First-principles data

- Nb₂Pd in Fmmm, No. 69: r2SCAN volume 16.8 Å³ per atom
- Ca₂Ge₃O₈ in C2/m, No. 12: a hybrid's calculation of manganese's light (HSE06 ΔSCF on r2SCAN+U's structure, scaled to measurement) energy of Mn²⁺'s emission 2.103 eV
- Ag₃PSe₄ in Pmn2₁, No. 31: r2SCAN shear modulus 13 GPa, Young's modulus 34 GPa
- CdNi7C32O32 in R3, gap: G0W0: the Bethe-Salpeter equation (on r2SCAN's bands) binding energy of the lowest singlet exciton by the Bethe-Salpeter equation 1.881 eV, height of the first bright exciton above the lowest singlet 736 meV, separation of the lowest singlet from the first that isn't dark 0.000 meV, total oscillator strength of the first bright exciton 0.33 per nm³, best-polarised oscillator strength of the first bright exciton 0.5 per nm³, height of the lowest singlet exciton above the lowest triplet 901.1 meV
- Ti₅ZnGa₃ in P6₃/mcm, No. 193: r2SCAN bulk modulus 124 GPa
- Rb₃Cu₈Se₆ in C2/m, No. 12: r2SCAN+rVV10 shear modulus 20 GPa, Young's modulus 52 GPa
- Ta₄Co₃ in P6/mmm, No. 191, spin polarization neglected: r2SCAN bulk modulus 241 GPa
- Ca2SnO4 in Pbam: G0W0 with the Bethe-Salpeter equation (from r2SCAN) computed optical gap by G0W0 and the Bethe-Salpeter equation 4.87 eV, energy of the lowest direct exciton by G0W0 and the Bethe-Salpeter equation 4.91 eV, computed binding energy of the exciton that the optical gap counts 0.36 eV; vs lab value: band gap = 5.05 eV
- RuIrO₄ in Cmmm, No. 65, neutral V(O) defect, oxygen-rich environment: r2SCAN formation energy 3.81 eV
- half-Heusler LuPtSb: r2SCAN+rVV10 density 12.08 g/cm³, energy above competing phases -206 meV/atom, cohesive energy 5.80 eV/atom
- NaBi₅Ta₄O₁₈ in Cm, No. 8: HSE06 computed band gap 4.12 eV
- hexagonal Mn₅Si₃ in P6₃/mcm, No. 193: r2SCAN computed band gap 0.00 eV; vs lab value: band gap = 0 eV (metallic, no gap)
- In₂V₂O₇ in Fd3̄m, No. 227: r2SCAN bulk modulus 213 GPa
- FeNi₇ in Fm3̄m, No. 225: r2SCAN shear modulus 105 GPa, Young's modulus 271 GPa
- RhGa₅(110) slab in I4/mcm, No. 140: RPBE adsorption energy of H by RPBE 0.02 eV
- MnIr7 in Fm-3m: r2SCAN+rVV10 density 20.80 g/cm³, cohesive energy 7.22 eV/atom
- CaMg₁₇Zn₁₈Se₁₈S₁₈ in P3m1, No. 156: r2SCANh formation energy -1.29 eV per atom
- Sr2Ca2Mg in I4/mmm: r2SCAN+rVV10 magnetic moment 0.00 μB per atom
- Mg₃SeS₂ in P3̄m1, No. 164: a fit to the RPA's screening (on r2SCAN's bands) inverse range of the screening 1.26 Å⁻¹
- InAsF6 in R-3, Ge on As's site: r2SCAN, against HSE06's band edges defect's deepest level, from the nearer band edge 1.91 eV, dopant acceptor level above the valence-band top 1.91 eV
- Sr₉Ca₁₇BeO₂₇ in R3m, No. 160: r2SCAN formation energy -3.06 eV per atom
- Zr₆O₂N in Pnnm, No. 58, Clᵢ defect: r2SCAN (remark: with one O atom pushed out of its site) volume that one added Cl atom takes up 19.3 Å³
- brownmillerite Sr₂In₂O₅: DD-r2SCANH with spin-orbit coupling computed band gap 3.38 eV
- Be2Si2As3P in C2: r2SCAN formation energy -0.33 eV per atom